Simulation summary

C2NCl3 (P2_1/m); r²SCAN+D4; net moment: 0.00 μB/atom
Lu3SeSF5 (R3m); r²SCAN+rVV10; volume: 14.2 Å³/atom
NaOH (Imm2); DFT-HSE06; computed band gap: 5.74 eV
AgF3 (C222_1); DFT-r2SCAN; volume: 14.0 Å³/atom
RbCoMn2O4 (I-4); DFT-r2SCAN; largest atomic moment: 3.93 μB; magnetisation: 0.64 T; lead of parallel spins over the best other order: -122 meV per magnetic atom
SrGdAgS3 (C2/m); r²SCAN+rVV10; density: 5.27 g/cm³; energy above competing phases: 37 meV/atom; cohesive energy: 4.93 eV/atom
La2Ni3Rh (R-3m), element: H; DFT-PBE; mean binding energy of H in the voids: 0.18 eV per atom; swelling on filling with H: 24.5 %; H atoms taken up per formula unit: 6; energy above rivals once filled with H: 84 meV per atom; volume that each H atom adds: 4.2 Å³
WRuB (Cmcm); DFT-r2SCAN; energy of formation: -0.13 eV/atom
K3AuSe2 (R-3c); DFT-HSE06; computed least direct gap: 3.15 eV; density: 3.67 g/cm³; energy above competing phases: -59 meV/atom
KTiF5 (Imma); DFT-r2SCAN; energy of formation: -3.57 eV/atom
ilmenite-type NaNbO3; DFT-PBE; net moment: 0.00 μB/atom
TaReO2(PO4)2 (P-1); DFT-r2SCAN; bulk modulus: 88 GPa
SrBeNBr (Cmce); DFT-r2SCAN; bulk modulus: 39 GPa
RbCu2I3 (Cmcm); r²SCAN+rVV10; net moment: 0.00 μB/atom
ZnBe4O5 (I-4); DFT-r2SCAN; density: 3.93 g/cm³; energy above competing phases: 58 meV/atom; cohesive energy: 5.74 eV/atom
BaCoO2 (C2/c); DFT-r2SCAN; volume: 16.5 Å³/atom; vs measured: BaCoO2 (P3121): volume = 16.62 Å³/atom (diffraction)
CsTiF4 (Pmna); r²SCAN+U; largest atomic moment: 0.70 μB; magnetisation: 0.00 T; lead of parallel spins over the best other order: -19 meV per magnetic atom
SrLaMnO4 (Cmcm); r²SCAN+U; energy of formation: -3.03 eV/atom
Th(SO4)(SeO4) (I-4m2); DFT-HSE06; computed least direct gap: 5.92 eV
CuPS (Imm2); HSEsol; computed band gap: 0.87 eV
Hf11Ge5O32 (P-4); DFT-HSE06; volume: 10.7 Å³/atom
Ca2ZnH6 (Fm-3m); DD-r²SCANH with spin-orbit coupling; computed band gap: 2.21 eV
NeFe2F6 (Fm-3m); r²SCAN+U; energy of formation: -2.33 eV/atom
LiAgFe2Te4 (I-42m); r²SCAN+rVV10; computed band gap: 0.42 eV
MnVO4 (I-4m2); r²SCAN+U; energy of formation: -2.10 eV/atom
CsThTa2N5 (P4/mmm); DFT-r2SCAN; energy of formation: -1.28 eV/atom
LiGe3SbTe5 (R3m); r²SCAN+rVV10; shear modulus: 21 GPa; Young's modulus: 53 GPa
V4Mn3Cu (Im-3m), double counting: fixed, kelvin: 600; PBEsol+DMFT at 600 K with a fixed double counting; magnetic ions' share of the states at the poorer edge of the gap by DMFT, taken as 0 if there is no gap or a wide band sets it: 0.0 %; mean lasting moment of the Mn atoms by DMFT: 0.2 μB
Ag3Au5S4 (P2/m); DFT-PBEsol; volume: 20.9 Å³/atom
RbAuF4 (I4/mcm); DFT-HSE06; bulk modulus in HSE06: 18 GPa; shear modulus in HSE06: 8 GPa; Young's modulus in HSE06: 21 GPa
K3NiO2(O2)2 (P-1); DFT-r2SCAN; computed band gap: 0.54 eV
HfP2O6F2 (P-3m1); r²SCAN+D4; energy of formation: -3.00 eV/atom